Calculated properties

## CeTl2NaBr6 (P2_1/c)
r2SCAN+U results
Br 4p orbital occupancy per atom: 5.4
normalized first moment of the occupied Br 4p projected density of states about the VBM: -2.27 eV

## AmBa2SbO6 (R-3)
r2SCAN meta-GGA results
m_e*: 3.10 mₑ

## Ga2MnTi5 (I4/mmm)
r2SCAN meta-GGA results
total magnetic moment per atom: 0.26 μ_B/atom

## K3Ca(AsO4)2 (C2/m)
r2SCAN shifted to the HSE06 gap results
calculated onset–gap separation (E_onset − E_gap): 0.15 eV
energy at which direct absorption first reaches 10 per micrometre: 2.95 eV
optical absorption coefficient for vertical transitions at a wavelength of 589 nm: 0.00 per μm
ideal solar cell efficiency η (thickness L = 0.5 μm, direct absorption): 5.7 %

## SrNi2Rh (R3m)
r2SCAN meta-GGA results
shortest Ni–Ni bond length: 2.42 Å
Ni–Rh nearest-neighbor distance: 2.43 Å
Sr–Ni nearest-neighbor distance: 2.85 Å

## IrMnLi4O6 (C2)
r2SCAN+U results
hole effective mass at 3° from [10−1]: 2.4 mₑ
hole effective mass at 3° from [101]: 3.5 mₑ
m_h* along b: 5.7 mₑ

## SrLaIn2 (P21/m)
r2SCAN meta-GGA results
V_zz(Sr): 0.97 ×10²¹ V/m²
Sr quadrupolar asymmetry parameter η_Q: 0.75
Sr quadrupolar coupling magnitude: 7.15 MHz
maximum strontium nuclear quadrupole resonance (NQR) frequency: 1.13 MHz
V_zz(La): 6.92 ×10²¹ V/m²
La quadrupolar asymmetry parameter η_Q: 0.30

## AuLaBaSeS2 (Cmcm)
r2SCAN+rVV10 results
mean Bader charge on barium atoms: 1.49 e
mean Bader charge on lanthanum atoms: 1.87 e
mean Bader charge on gold atoms: -0.16 e
mean Bader charge on selenium atoms: -0.96 e
mean Bader charge on sulfur atoms: -1.12 e

## ZnTe
GW (G₀W₀@r2SCAN) results
calculated electronic band gap: 2.64 eV
expt.: band gap 2.26 eV

## Sn6In2Sr (Cmmm)
r2SCAN meta-GGA results
Sr 4d projected DOS at the Fermi level (states/eV per Sr atom): 0.30
In 5s projected DOS at the Fermi level (states/eV per In atom): 0.11
In 5p projected DOS at the Fermi level (states/eV per In atom): 0.21
Sn 5s projected DOS at the Fermi level (states/eV per Sn atom): 0.068
Sn 5p projected DOS at the Fermi level (states/eV per Sn atom): 0.35

## Mn6Si2B (P-62m)
r2SCAN meta-GGA results
mean Bader charge on manganese atoms: 0.42 e
mean Bader charge on silicon atoms: -0.71 e
mean Bader charge on boron atoms: -1.11 e

## Ag2Pd8Rh (C2/m)
r2SCAN meta-GGA results
net magnetization: 0.28 T
spin polarization P at the Fermi energy: -66 %

## EuSc3B4O12 (C2/c)
r2SCAN meta-GGA results
m_e* (6° from a*): 47 mₑ

## C36H26S4 (P-1)
r2SCAN+rVV10 results
distance to the convex hull: 181 meV per atom
energy of cohesion: 5.26 eV/atom
density: 1.49 g/cm^3

## (NH4)2Co(H2P2O7)2·2H2O (P-1)
HSE06 hybrid DFT results
calculated min. direct gap: 5.13 eV

## AlAgLa (P-62m)
r2SCAN meta-GGA results
mean La Bader volume: 23.7 Å3
mean Ag Bader volume: 27.3 Å3
mean Al Bader volume: 20.4 Å3

## Mo2W3Nb3 (Immm)
r2SCAN meta-GGA results
V/N: 16.5 Å3/atom

## FeCeCaN3 (P2_1/m)
r2SCAN meta-GGA results
calculated min. direct gap: 0.38 eV

## PuKO4 (C2/c)
r2SCAN+U results
Pu–O nearest-neighbor distance: 1.79 Å
K–O nearest-neighbor distance: 2.68 Å

## GaPO2S2 (C2)
r2SCAN meta-GGA results
conduction-band density-of-states effective mass: 0.74 mₑ
electron effective density of states (Nc) at 300 K: 1.6e+19 per cm³
energy distance from the lowest conduction band to the next: 0.92 eV
effective hole mass: 1.4 mₑ
density of states effective mass of holes: 1.4 mₑ
effective density of states for holes at T = 300 K: 4.1e+19 per cm³

## NbMn4Pt (F-43m)
r2SCAN meta-GGA results
absorption cross section per unit volume of a small sphere in water from 400 to 700 nm: 11 μm²/μm³
absorption cross section per unit volume of a small sphere in water from 700 to 1350 nm: 3.2 μm²/μm³

## BaCuPO4Cl (P2_12_12_1)
r2SCAN meta-GGA results
total magnetic moment per atom: 0.00 μ_B/atom

## In4Ag2Ba (Cmmm)
r2SCAN meta-GGA results
V_zz(Ba): 4.07 ×10²¹ V/m²
Ba quadrupolar asymmetry parameter η_Q: 0.06
Ba quadrupolar coupling magnitude: 23.3 MHz
maximum barium nuclear quadrupole resonance (NQR) frequency: 11.6 MHz
V_zz(Ag): -3.54 ×10²¹ V/m²
Ag quadrupolar asymmetry parameter η_Q: 0.24

## FeMg7Si4O16 (P-1)
HSE06 hybrid DFT results
magnitude of the largest Fe magnetic moment within atomic spheres: 3.49 Bohr magnetons

## Rh6SrSi3As (P-6m2)
r2SCAN meta-GGA results
V_zz(Sr): -3.93 ×10²¹ V/m²
Sr quadrupolar asymmetry parameter η_Q: 0.00
Sr quadrupolar coupling magnitude: 29.0 MHz
maximum strontium nuclear quadrupole resonance (NQR) frequency: 4.84 MHz
V_zz(Si): 3.02 ×10²¹ V/m²
Si quadrupolar asymmetry parameter η_Q: 0.39

## C3H9HgI3S (P2_1/c)
r2SCAN+rVV10 results
formation energy: -0.23 eV/atom

## Ni11YSi (C2/m)
r2SCAN meta-GGA results
resistivity × MFP, worst axis: 17.6 ×10⁻¹⁶ Ω m²
charge-current spin polarization P_j: 51 %

## CdCu2GeTe2Se2 (C2)
r2SCAN+rVV10 results
mean Bader charge on copper atoms: 0.32 e
mean Bader charge on cadmium atoms: 0.68 e
mean Bader charge on germanium atoms: 0.68 e
mean Bader charge on tellurium atoms: -0.35 e
mean Bader charge on selenium atoms: -0.65 e

## Ni17Sc2 (R-3m)
r2SCAN meta-GGA results
scandium site moment: -0.14 Bohr magnetons

## Ba3In8Ge3 (Immm)
r2SCAN meta-GGA results
mean Bader charge on barium atoms: 1.20 e
mean Bader charge on indium atoms: -0.24 e
mean Bader charge on germanium atoms: -0.56 e

## hungchaoite (MgB4O5(OH)4·7H2O)
r2SCAN+rVV10 results
mean Bader charge on magnesium atoms: 1.78 e
mean Bader charge on hydrogen atoms: 0.64 e
mean Bader charge on boron atoms: 2.43 e
mean Bader charge on oxygen atoms: -1.44 e

## MoNaKS4 (P2_1/m)
r2SCAN+rVV10 results
calculated electronic band gap: 1.52 eV